[PBE] In4Se2TeS, atomically thin sheet: a-axis length = 4.099 Å, mean NN distance = 2.655 Å, thickness t measured between outermost atomic centres = 5.612 Å, mean bond length at the S site for 3-fold coordination = 2.569 Å, mean bond length at the Te site for 3-fold coordination = 2.842 Å
[PBE] orthorhombic Cd2Zn2Se3S [#42]: heat of formation = -0.7 eV per atom
[PBEsol] lautite (CuAsS) [Pnma], neutral Cu-on-S antisite, 24-atom cell, from the pure elements: ΔE_f = 2.7 eV
[revTPSS] hexagonal CaCu5 [#191], point defect Ta_Ca, 25% Ta: mean density of states in a window of roughly ±0.4 eV centred on E_F = 0.511 states/eV per atom
[r2SCAN] VNbC2 [P-6m2], (11-20) surface, 7.3 Å film: work function Φ = 3.6 eV
[HSE06] trigonal WMoSe2Te2 [#156], point defect As_Se (next to 3 W), 25% As: theoretical energy gap between occupied and unoccupied states = 0.000 eV
[r2SCAN] trigonal GeSi2C2Sn [#156], point defect V_Sn^×, 24-atom cell: mean density of states in a window of roughly ±0.4 eV centred on E_F = 0.240 states/eV per atom
[PBE0@PBE] MgTa2O6 [P42/mnm]: theoretical largest energy gap near the Fermi level = 5.436 eV, theoretical energy gap between occupied and unoccupied states = 5.436 eV; vs experiment: band gap 4.28 eV (absorption edge in optical transmission)
[r2SCAN+rVV10] rhombohedral TiRuO3 [#161] (remark: doubtful: it includes the strain energy of another functional's geometry): heat of formation = -2.3 eV per atom
[rev-vdW-DF2] germanium(II) telluride, (11-20)-oriented slab, about 13 Å thick, with Cd for the outermost Ge: VBM depth below vacuum = 4.9 eV
[LDA] trigonal InGaNAs [#156], point defect O_i^×, 36-atom cell: mean density of states in a window of roughly ±0.4 eV centred on E_F = 0.114 states/eV per atom
[MS2] cubic cobalt metal [#225]: mean density of states in a window of roughly ±0.4 eV centred on E_F = 0.625 states/eV per atom, degree of spin polarisation around E_F = -53.19 %, largest single-site spin moment (m_max) = 1.779 Bohr magnetons; vs experiment: Co (cubic close-packed (fcc), nanocrystalline, Fm-3m): ordered moment 1.8 μB (film, 21.6 nm, for Co, 300 K, SQUID magnetometry)
[PBE+D3] cubic Mg3ZnSe4 [#221] (remark: doubtful): mean density of states in a window of roughly ±0.4 eV centred on E_F = 0.066 states/eV per atom
[r2SCAN] CdSe, (110) film, about 9 Å thick, with Te for the outermost Se: electron affinity (EA) = 3.9 eV
[PBE] hexagonal Hg3Li [#194], point defect V_Hg^×, 24-atom cell: mean radial displacement of the defect's first coordination shell (positive outward) = -0.094 Å, maximum change in position of a host atom = 0.343 Å
[HSE06] orthorhombic SnGeO4 [#65], point defect V_Ge^×, 24-atom cell: theoretical largest energy gap near the Fermi level = 1.303 eV, theoretical energy gap between occupied and unoccupied states = 0.000 eV, M_tot per cell = 4 Bohr magnetons, largest single-site spin moment (m_max) = 0.575 Bohr magnetons
[PBEsol] hcp aluminium(10-10) surface [#194], 4.9 Å film: mean NN distance = 2.733 Å, slab thickness d between the centres of the outermost atoms = 2.463 Å, shortest nearest-neighbor distance = 2.733 Å
[LDA] MoAlB MAB phase(001) surface, 7.7 Å film (remark: doubtful: the k-mesh, or the interpolation on it, may be too coarse): work function Φ = 4.6 eV
[PBEsol] tetragonal PtPb4(101) surface [#125], 8.9 Å film: mean density of states in a window of roughly ±0.2 eV centred on E_F = 0.541 states/eV per atom
[PBEsol] FeNiB2 [Pmc21], (010) surface, 11.7 Å film: mean NN distance = 1.926 Å, slab thickness d between the centres of the outermost atoms = 10.61 Å, shortest nearest-neighbor distance = 1.689 Å
[HSE06] rock-salt rubidium bromide(001) surface, 13.6 Å film: theoretical band gap = 5.3 eV; vs experiment: bulk RbBr (Fm-3m): band gap 7.2 eV
[PBEsol] tetragonal Cd2SeTe [#115]: theoretical largest energy gap near the Fermi level = 0.370 eV, theoretical energy gap between occupied and unoccupied states = 0.370 eV
[SCAN] Pd6GeSi2 [P3], neutral Si vacancy (site 1 of 2), 27-atom cell: mean density of states in a window of roughly ±0.4 eV centred on E_F = 0.338 states/eV per atom
[LDA] hexagonal Ge3Si(10-10) surface [#186], 13.6 Å film, hydrogen-capped: film thickness t between the outermost non-hydrogen atom centers = 12.45 Å, minimum interatomic distance excluding H atoms = 2.371 Å
[PBE] covellite copper(II) sulphide, point defect V_S^× (5-fold site), 36-atom cell: mean density of states in a window of roughly ±0.4 eV centred on E_F = 0.377 states/eV per atom
[LDA] CdI2-type anhydrous magnesium chloride, atomically thin sheet, 3 layers: electron affinity (EA) = 3.3 eV
[PBEsol] hexagonal tungsten mononitride(10-10) surface [#186], 5.1 Å film (remark: doubtful: it includes the strain energy of another functional's geometry): surface energy σ = 1.4 J m⁻²
[LDA] ScGaN2 [R-3m], (11-20) surface, 6.2 Å film: electron affinity (EA) = 3.3 eV
[PBE+D3(BJ)] cubic BAs [F-43m], (110) surface, 21.9 Å film: VBM depth below vacuum = 5.0 eV
[PBEsol] monoclinic CoCu5(001) surface [#10], 12.4 Å film: work function Φ = 5.0 eV
[PBE+D3(BJ)] rhombohedral CdZnSe2 [#160], point defect Cd_Zn^×, under +2% of biaxial strain in the (0001) plane ({111} on the underlying cubic axes), 28-atom cell, from the pure elements: ΔE_f = 0.0 eV
[r2SCAN+rVV10] Bi4AsTe4Br [C2/m]: mean atomic volume = 33 A^3/atom